When ordered Ba₀.₅Sr₀.₅CeO₃ (space group R3) is calculated with r²SCAN, the bulk modulus K is 93 GPa. When K2AgCuO4 (space group Immm) is calculated with r²SCAN, the atomic volume is 18 A^3/atom. When Sr₂GaRuO₆ (space group P4/mmm) is calculated with r²SCAN, the volumetric mass density is 6.16 g/cm^3 and the cohesive energy (E_coh) is 5.25 eV atom⁻¹. When ordered Zr₁.₅Ti₀.₅S₃ (space group C2/m) is calculated with r²SCAN, the mean discharge potential against lithium with a lower cut-off of 0.05 V is 0.76 V, the Li storage capacity down to 0.05 V is 626 mAh/g and the relative volume change upon reaction with lithium down to 0.05 V is 83 %. We ran r2SCAN+U on LiCoCrF₆ (space group P4₂nm) and found that its volumetric mass density is 3.93 g/cm^3 and its energy relative to competing phases is -15 meV/atom. When BaSnF₄ (space group P4/mmm) is calculated with r²SCAN, the atomic volume is 18 A^3/atom. When PbSe (space group R3̄) is calculated with GGA-PBE, the volumetric mass density is 6.94 g/cm^3, the energy relative to competing phases is 102 meV/atom and the cohesive energy (E_coh) is 3.25 eV atom⁻¹. When PbSe (Fm-3m) is measured, the cohesive energy is 523 kJ/mol, or 2.71 eV per atom (heats of formation). When PbSe (NaCl type, Fm-3m) is measured, the density is 8.274 g/cm³ (300 K). When MgAl₂S₄ (space group Pc) is calculated with r²SCAN, the ΔEf is -1.4 eV atom⁻¹. When La₂NdAu₃Te₃ (space group P6̄2m) is calculated with GGA-PBE, the ΔEf is -1.1 eV atom⁻¹. When Na₃AlP₂ (space group Ibam) is calculated with HSEsol, the atomic volume is 22 A^3/atom. In the lab, it shows a volume of 22.63 Å³/atom (diffraction). We ran r²SCAN on PbSb₂Te₄ (space group R3̄m) and found that its atomic volume is 34 A^3/atom. When Hf₂Zr₃RhSb₃ (space group P6₃/mcm) is calculated with r²SCAN, the ΔEf is -0.7 eV atom⁻¹.